Tersoff (force field) predicts that Si₅Ge₃ in #1 has a volume of 19.3 Å³/atom.
OFR2 predicts that W₅Nb₂ in #166 has a volume of 16.2 Å³/atom.
Tersoff (force field) predicts that zinc-blende ZnO (under uniaxial strain of +2.4% in the [001] direction) has a volume of 11.9 Å³/atom. As measured, unstrained ZnO (P63mc) has a volume of 11.90 Å³/atom (293 K, diffraction).
SevenNet-l3i5 (machine-learned potential) predicts that LaTlSe2 in R-3m has a volume of 32.8 Å³/atom.
r2SCAN meta-GGA gives FrK3F4 in Cmmm a volume of 21.5 Å³/atom.
rev-vdW-DF2 predicts that Mg₂SCl₂ in #164 has a volume of 20.3 Å³/atom.
WC predicts that Cu₅TiSb in #123 has a volume of 14.8 Å³/atom.
DFT-LDA predicts that Al₉NbTi₂ in #164 has a volume of 15.0 Å³/atom.
vdW-DF3-opt1 predicts that SnAu₂Br₆ in #148 (at 4 GPa) has a volume of 24.7 Å³/atom.
r2SCANh gives Ca2PF in Pmmn (+1% biaxial strain in the (001) plane) a volume of 21.4 Å³/atom.
HSE06 hybrid DFT predicts that Ta₂Hf₂C₃N in #47 has a volume of 11.6 Å³/atom.
vdW-DF3-opt1 gives RbBrF2 in R-3m (-2.25% biaxial strain in the (0001) plane) a volume of 25.8 Å³/atom.
MACE-MPA-0 (machine-learned potential) gives CrBiO₃ in #161 a volume of 12.6 Å³/atom. Measurements on CrBiO3 (C2/c) find a volume of 11.78 Å³/atom (7 K, diffraction).
DFT-LDA gives PtIrW₂ in #65 a volume of 14.6 Å³/atom.
revTPSS gives AlInPSb in #6 a volume of 27.2 Å³/atom.
rev-vdW-DF2 predicts that SrPbCu2O2S2 in P3m1 has a volume of 18.9 Å³/atom.